Within HSE, Se substituting for Br (3-fold site) in Cs3Li2Br5 [Cm] (1 in 15) is found to have a computed widest gap in the density of states around EF of 2.804 eV, a computed HOMO-LUMO gap of 1.700 eV, a net magnetic moment of the simulation cell (spin only) of 1 μB and a maximum local spin moment of 0.586 μB. Within DD-RSH-CAM, a Sn dopant on an In site (Sn_In) in silver bismuth indium sulfide Ag2BiInS4 [Pmn21, No. 31] (1 of 4 replaced) (remark: doubtful: the moment doesn't fit the electron count, so bands are partly filled on this k-mesh) is found to have a computed widest gap in the density of states around EF of 0.990 eV, a computed HOMO-LUMO gap of 0.000 eV, a net magnetic moment of the simulation cell (spin only) of 0.750 μB and a maximum local spin moment of 0.105 μB. Within r2SCAN+rVV10, Si substituting for O in pyrite-type SnO2 [Pa-3] (12.5% Si) is found to have a computed widest gap in the density of states around EF of 0.779 eV and a computed HOMO-LUMO gap of 0.090 eV. In experiments on undoped SnO2 (rutile, P42/mnm), the band gap is 3.5 eV. A Bi dopant on a Mg site (Bi_Mg) (site 2 of 2) in ordered Mg0.75Hg0.25S [Pmn21, No. 31] (1 of 12 replaced) was studied in HISS (remark: doubtful), where its computed widest gap in the density of states around EF equals 1.355 eV. Within DD-PBE0, the cesium rubidium mercury telluride CsRbHgTe [F-43m, No. 216] is found to have a computed widest gap in the density of states around EF of 2.777 eV and a computed HOMO-LUMO gap of 2.777 eV. the rubidium lithium zinc selenide RbLiZnSe2 [I-4m2, No. 119] was studied in r2SCAN+D3(BJ)-ATM, where its computed widest gap in the density of states around EF equals 2.538 eV and its computed HOMO-LUMO gap equals 2.538 eV. Within HSE, a neutral K vacancy in K2Pb2O3 [I213] (28-atom cell) is found to have a computed widest gap in the density of states around EF of 2.301 eV and a computed HOMO-LUMO gap of 0.000 eV. A B dopant on a Hg site (B_Hg) in zincblende mercuric selenide [F-43m, No. 216] (12.5% B-doped) was studied in HSE (remark: doubtful), where its computed widest gap in the density of states around EF equals 0.415 eV. Experiment gives undoped HgSe (F-43m) a band gap of 0.0 eV (zero-gap material). A neutral native Cl interstitial (Cl_i) in LaSeCl [Pnma, No. 62] (24-atom host supercell) was studied in rSCAN, where its computed widest gap in the density of states around EF equals 1.852 eV and its computed HOMO-LUMO gap equals 0.000 eV. Within HSE, a neutral native Ca interstitial (Ca_i) in Ca4Sb2S [I-42d, No. 122] (28-atom host supercell) (remark: doubtful: the moment doesn't fit the electron count, so bands are partly filled on this k-mesh) is found to have a computed widest gap in the density of states around EF of 1.264 eV, a computed HOMO-LUMO gap of 0.000 eV, a net magnetic moment of the simulation cell (spin only) of 1 μB and a maximum local spin moment of 0.114 μB. A S dopant on an O site (S_O) (site 2 of 2) in copper(I) gallium oxide (CuGaO2) [Pna21, No. 33] (1 of 16 replaced) was studied in GW (G0W0 from r2SCAN), where its computed widest gap in the density of states around EF equals 1.022 eV and its computed HOMO-LUMO gap equals 1.022 eV. Measurements on CuGaO2 (Pna21) find an optical gap of 1.47 eV (at an unstated temperature, by diffuse reflectance, on a powder). SrTa2O6 [Pnma] was studied in HSE, where its computed widest gap in the density of states around EF equals 4.860 eV and its computed HOMO-LUMO gap equals 4.860 eV. Measurements on it find a band gap of 4.4 eV (orthorhombic). Se substituting for S (site 2 of 3) in K3HWOS4 [Pmn21] (1 in 16) was studied in MS-B86bl, where its computed widest gap in the density of states around EF equals 2.592 eV and its computed HOMO-LUMO gap equals 2.592 eV. Within HSE, an Ag dopant on a Cd site (Ag_Cd) (site 2 of 3) in ordered Mg0.125Cd0.875S [P3m1, No. 156] (1 of 14 replaced) (remark: doubtful: a hybrid seldom loses a moment, so this one has probably kept a false state from its start) is found to have a computed widest gap in the density of states around EF of 2.121 eV, a computed HOMO-LUMO gap of 0.000 eV, a net magnetic moment of the simulation cell (spin only) of 0.000 μB and a maximum local spin moment of 0.000 μB. ordered Cd0.75Zn0.25O [Cmmm, No. 65] was studied in HSE, where its computed widest gap in the density of states around EF equals 0.921 eV and its computed HOMO-LUMO gap equals 0.921 eV. In experiments on Cd0.75Zn0.25O (alloy, Fm-3m), the optical gap is 2.8 eV. A neutral vacancy on the Ni sublattice (V_Ni) in lithium scandium nickel silicide LiScNiSi [F-43m, No. 216] (32-atom host supercell) was studied in HSE, where its computed widest gap in the density of states around EF equals 0.496 eV and its computed HOMO-LUMO gap equals 0.496 eV. the scandium iridium bismuth oxide Sc2IrBiO8 [Cmmm, No. 65] was studied in r2SCANh (remark: not the ground state), where its computed widest gap in the density of states around EF equals 1.284 eV, its computed HOMO-LUMO gap equals 1.284 eV and its maximum local spin moment equals 1.186 μB. Rh substituting for Fe in FeGa3 [P42/mnm] (1 in 8) was studied in GGA-PBEsol (remark: doubtful: the moment doesn't fit the electron count, so bands are partly filled on this k-mesh), where its computed widest gap in the density of states around EF equals 0.260 eV and its computed HOMO-LUMO gap equals 0.000 eV. A Ga dopant on a B site (Ga_B) in a sheet of boron monoselenide (BSe) (1 of 32 replaced) was studied in HSE, where its computed widest gap in the density of states around EF equals 3.699 eV and its computed HOMO-LUMO gap equals 3.699 eV. A neutral As-on-P antisite (As_P) (site 2 of 3) in Ga6P5As [P2, No. 3] (24-atom host supercell) was studied in MN15-L, where its computed widest gap in the density of states around EF equals 1.669 eV and its computed HOMO-LUMO gap equals 1.669 eV. Within HSEsol, a Ga dopant on a Ge site (Ga_Ge) in Sr3GeO5 [I4/mcm, No. 140] (1 of 4 replaced) is found to have a computed widest gap in the density of states around EF of 4.239 eV, a computed HOMO-LUMO gap of 0.000 eV, a net magnetic moment of the simulation cell (spin only) of 1 μB and a maximum local spin moment of 0.248 μB. Within HSE, Ga substituting for Hg in BeHgS2 [R3m] (1 in 13) is found to have a computed widest gap in the density of states around EF of 1.790 eV and a computed HOMO-LUMO gap of 0.000 eV. Cd4ZnSeTe4 [Cm] was studied in HSE, where its computed widest gap in the density of states around EF equals 1.498 eV and its computed HOMO-LUMO gap equals 1.498 eV. A Cs dopant on a Ba site (Cs_Ba) in barium nickel trioxide (BaNiO3) [P63mc, No. 186] (1 of 6 replaced) was studied in r²SCAN (remark: doubtful), where its computed widest gap in the density of states around EF equals 1.623 eV and its computed HOMO-LUMO gap equals 0.000 eV. Within LDA, Li20Ga4SeS15 [Cm, No. 8] is found to have a computed widest gap in the density of states around EF of 2.668 eV and a computed HOMO-LUMO gap of 2.668 eV. A neutral native In interstitial (In_i) in InGa5P3Sb3 [P1, No. 1] (24-atom host supercell) was studied in HSE, where its computed widest gap in the density of states around EF equals 0.664 eV and its computed HOMO-LUMO gap equals 0.000 eV. A neutral native K interstitial (K_i) in Cs-K-Cd-Sn compound CsKCdSn [Amm2, No. 38] (32-atom host supercell) was studied in HSE, where its computed widest gap in the density of states around EF equals 0.502 eV and its computed HOMO-LUMO gap equals 0.000 eV. Within r²SCAN, a neutral vacancy on the O sublattice (V_O) in calcium cobalt manganese oxide Ca3CoMnO6 [R-3c, No. 167] (44-atom host supercell) (remark: doubtful: the cells may differ in a second way, such as a distortion that only some of them made, so their differences needn't come from the stated change) is found to have a computed widest gap in the density of states around EF of 1.025 eV and a computed HOMO-LUMO gap of 1.025 eV. In experiments on Ca3CoMnO6 (R-3c), the band gap is 1.73 eV (film, UV-visible absorption). Within HSE, a Pt dopant on a Se site (Pt_Se) (site 1 of 2) in ε-indium(II) selenide (1 of 16 replaced) is found to have a computed widest gap in the density of states around EF of 1.296 eV and a computed HOMO-LUMO gap of 1.296 eV. Experimentally, undoped InSe (P-6m2) has a band gap of 1.31 eV (4 K, near-band-edge photoluminescence peak). Within HSE, the magnesium nickel oxide Mg6NiO8 [Fm-3m, No. 225] is found to have a computed widest gap in the density of states around EF of 3.197 eV and a computed HOMO-LUMO gap of 3.197 eV. Within GGA-PBEsol, a neutral Te vacancy (site 2 of 3) in Zn8S5Te3 [Cm] (32-atom cell) is found to have a computed widest gap in the density of states around EF of 0.915 eV and a computed HOMO-LUMO gap of 0.915 eV. A Br dopant on an O site (Br_O) in HHgOF [P212121, No. 19] (1 of 8 replaced) was studied in HSE06+D3(BJ), where its computed widest gap in the density of states around EF equals 2.006 eV and its computed HOMO-LUMO gap equals 0.000 eV.